Simulation summary

Calculations on Al1 Ga2 N4 Y1 (space group Pm, No. 6) with DFT (LDA) yield a formation energy of -1.20 eV/atom.

With HSE03, we obtain for S1 Se2 Te1 Zn4 (space group Pmm2, No. 25) (+2% uniaxial strain along [100], other dimensions held) a calculated band gap of 1.84 eV.

With DFT-PBE, we obtain for Ge1 Ru2 Si1 (space group P21, No. 4) (-0.75% uniaxial strain along [010]) a longest distance from Ge to its first shell of neighbours of 3.041 Å and a mean transverse strain of 0.277 %.

Calculations on Co2 Fe1 Mn1 (space group P2/m, No. 10) with MEAM (force field) yield a shear modulus (Hill average) of 58.34 GPa, a Young's modulus (Hill average) of 158.9 GPa, a Poisson's ratio (Hill average) of 0.362, a longitudinal speed of sound in a polycrystal of 5.689 km/s, a transverse speed of sound in a polycrystal of 2.646 km/s and an elastic Debye temperature of 394.3 K.

With DFT (LDA), we obtain for Co2 Fe3 Pd2 (space group R3m, No. 160) (-3.6% uniaxial strain along [0001]) a lattice constant a of 2.613 Å, a lattice constant c of 41.31 Å, a density of 10.16 g/cm³, a mean distance to the nearest neighbour of 2.418 Å, a shortest distance from Fe to its first shell of neighbours of 2.332 Å and a longest distance from Fe to its first shell of neighbours of 2.613 Å.

Calculations on ZrCoH2 (space group Cmmm) with PET-OMat-S (machine-learned potential) yield a formation energy of -0.31 eV/atom.

With optB86b-vdW, we obtain for Sr2RuSnO6 (space group I4/m) a magnetic moment of 0.20 μB/atom.

With r2SCAN+rVV10, we obtain for Mo1 Nb1 S3 Se1 (space group P3m1, No. 156) a density of states within about 0.2 eV of the Fermi level of 0.449 states/eV per atom.

As measured, Cu2 O1 (cuprite, Pn-3m) has a band gap of 2.1 eV. Calculations on Cu2 O1 (space group R-3m, No. 166) with mBJ yield a calculated band gap of 1.34 eV.

Calculations on Ge1 Mg1 S1 Se1 (space group R3m, No. 160) with PET-OMat-S (machine-learned potential) yield a formation energy of -0.73 eV/atom.

With SevenNet-0 (machine-learned potential), we obtain for B2 Mo1 Ti1 (space group I41md, No. 109) an elastic constant C44 of 100.6 GPa.

With DFT (r2SCAN), we obtain for C1 Li6 Se1 (space group P-6m2, No. 187) (at 6 GPa) a change in volume of -11.25 %.

With DFT-PBE, we obtain for Co1 Ni2 O6 W1 (space group R3, No. 146) a lattice constant a of 5.057 Å, a lattice constant c of 14.17 Å, a density of 7.240 g/cm³, a mean distance to the nearest neighbour of 1.956 Å, a shortest distance from W to its first shell of neighbours of 1.893 Å and a longest distance from W to its first shell of neighbours of 2.022 Å.

Calculations on Ga2In2PSb3 (space group R3m) with MACE-MPA-0 (machine-learned potential) yield a shear modulus (Hill average) of 20.97 GPa, a Young's modulus (Hill average) of 54.63 GPa, an elastic constant C11 of 80.26 GPa, an elastic constant C12 of 34.03 GPa, an elastic constant C13 of 25.05 GPa and an elastic constant C33 of 86.59 GPa.

With DFT (r2SCAN), we obtain for Al1 O6 Y3 (space group R3, No. 146) (+1.6% biaxial strain in the (0001) plane, other dimensions held) a calculated smallest direct gap of 5.077 eV.

In experiments on InN (F-43m), the highest zone-centre phonon is 457 cm⁻¹ (film, Raman scattering). With DFT-PBE, we obtain for rock-salt InN (space group Fm-3m) (-2.25% biaxial strain in the (001) plane, other dimensions held) (remark: without LO-TO splitting) a highest zone-center phonon of 319 cm-1.

Experimentally, Co (Fm-3m) has a bulk modulus of 187 GPa (fcc). Calculations on Co (space group Fm-3m) with DFT (LDA) (remark: doubtful) yield a bulk modulus of 321 GPa.

With DFT (LDA), we obtain for Nb1 S4 Sb1 (space group P-6m2, No. 187) (+2% biaxial strain in the (0001) plane) a density of states within about 0.2 eV of the Fermi level of 0.676 states/eV per atom, an energy relative to the unstrained cell of 8.186 meV/atom and a mean in-plane stress, positive in tension of 3.323 GPa.

With hybrid DFT (HSE06), we obtain for Ni3 Rb2 S4 (space group Fmmm, No. 69) (-1.5% uniaxial strain along [010]) a calculated smallest direct gap of 2.635 eV.

With DFT-PBEsol, we obtain for Al3 Ga1 Mg1 O8 Zn1 (space group R3m, No. 160) (+1.6% biaxial strain in the (0001) plane) a volume of 10.0 Å³/atom.

With PET-OMat-S (machine-learned potential), we obtain for Ge1 Se2 (space group P6222, No. 180) a volume of 36.0 Å³/atom.

With DFT (LDA), we obtain for Ge1 Hf1 N1 Zr1 (space group R3m, No. 160) (+3% uniaxial strain along [0001], other dimensions held) a calculated band gap of 0.00 eV.

With DFT (r2SCAN), we obtain for Al1 In3 P2 Sb2 (space group R3m, No. 160) a formation energy of -0.24 eV/atom.

With PBE+D3(BJ), we obtain for Nb1 S2 (space group R3m, No. 160) (at 8 GPa) a volume of 16.6 Å³/atom.